zinc-blende AlP (F-43m), +1% biaxial strain in the (001) plane by PBEsol => longitudinal sound speed in the polycrystalline material 7.875 km s⁻¹, S-wave velocity of the polycrystalline material 4.435 km s⁻¹, elastic Debye temperature θD 535.7 K; vs experiment: unstrained AlP (F-43m): Debye temperature 687 K (300 K)
wurtzite zinc sulfide, at a pressure of 7.5 GPa by GW (G0W0@PBE) => theoretical Eg^dir 3.825 eV; vs experiment: ZnS (2H, P63mc) at ambient pressure: band gap 3.91 eV (2 K, gap at Gamma)
fcc lithium, ε_biax = +2.4% in the (110) plane by LDA => theoretical electronic band gap 0.00 eV; vs experiment: unstrained Li (phase not stated): band gap 0 eV (a metal, no gap)
TiTaCN (P4/mmm) by r2SCAN => c13 136.8 GPa, c33 698.3 GPa, c44 180.8 GPa, orientationally averaged unscreened plasma frequency 7.698 eV, in-plane Drude plasma frequency 7.758 eV, ωp ∥ c 7.578 eV
cubic perovskite potassium magnesium hydride by PBEsol => Poisson's ratio from the Hill-averaged bulk and shear moduli 0.151, longitudinal sound speed in the polycrystalline material 6.838 km s⁻¹, S-wave velocity of the polycrystalline material 4.384 km s⁻¹, elastic Debye temperature θD 616.8 K
anatase (titanium dioxide) by r2SCAN => volume 11.5 Å³/atom; vs experiment: volume 11.36 Å³/atom (diffraction)
W2TaC3 (P-6m2) by revPBE => density of states N(E) averaged over approximately EF ± 0.2 eV 0.345 states/eV per atom
body-centered cubic molybdenum, at a pressure of 2.5 GPa by PBE => volume 15.7 Å³/atom; vs experiment: Mo (Im-3m) at ambient pressure: volume 15.57 Å³/atom (diffraction)
Hf2TiC3 (P-3m1) by PBEsol => bulk modulus B0 251 GPa
zinc-blende gallium phosphide (F-43m) by PBEsol+D3(BJ) => volume 20.0 Å³/atom; vs experiment: volume 20.24 Å³/atom (diffraction)
AlB2-type niobium diboride (P6/mmm), under uniaxial strain of +2% in the [11-20] direction, other dimensions fixed by PBEsol => theoretical electronic band gap 0.00 eV; vs experiment: unstrained NbB2 (P6/mmm): band gap 0 eV (a metal, no gap)
delta-Ni2Al3 by PBEsol => bulk resistivity × MFP, c direction 18.43 10⁻¹⁶ Ω m²
TiMoN2 (P-6m2) by MACE-MPA-0 (machine-learned potential) => ΔEf -0.97 eV atom⁻¹
NaBiSe2 (R-3m) by vdW-DF-C09 => volume 26.6 Å³/atom
Ga2AlSbAs2 (I-4m2) by PBEsol (remark: without LO-TO splitting) => highest optical phonon frequency at Γ 354 cm-1
GaYN2 (P-4m2) by PBEsol => bulk modulus B0 138 GPa